Simulation summary

We ran r²SCAN+rVV10 on La2GaN3 (C2/c, no. 15) and found that its cell volume per atom is 15.4 Å3/atom.
We ran r²SCAN+rVV10 on KBa7Bi2SbTe3 (P1, no. 1) and found that its cell volume per atom is 41.1 Å3/atom.
When OsPt2Sb2As2Te2 (Pca21, no. 29) is calculated with r²SCAN+rVV10, the cell volume per atom is 20.9 Å3/atom.
When LiMgHf2B6 (P21/m) is calculated with r2SCAN, the cell volume per atom is 11.0 Å3/atom.
When Sc2Zr5GeS14 (P-1) is calculated with r2SCAN, the cell volume per atom is 23.7 Å3/atom.
When LiOH·H2O (Ama2, no. 40) is calculated with r²SCAN+rVV10, the cell volume per atom is 7.3 Å3/atom. Experiment gives LiH3O2 (C2/m) a volume of 7.59 Å³/atom (diffraction).
When OsSbTe (P21/c, no. 14) is calculated with r²SCAN+rVV10, the cell volume per atom is 22.4 Å3/atom.
When Ag7RhC32N24 (P1, no. 1) is calculated with r²SCAN+D4, the cell volume per atom is 15.2 Å3/atom.
We ran r2SCAN on Li6BaCa3P2N8 (P-3m1, no. 164) and found that its cell volume per atom is 11.7 Å3/atom.
When Li4La3Ag4As6 (Cm, no. 8) is calculated with r2SCAN, the cell volume per atom is 20.9 Å3/atom.
When magnesium selenide (MgSe) (P63/mmc, no. 194) is calculated with r2SCAN, the cell volume per atom is 24.6 Å3/atom.
We ran r2SCAN on Th2TiN4 (Cmce) and found that its cell volume per atom is 13.9 Å3/atom.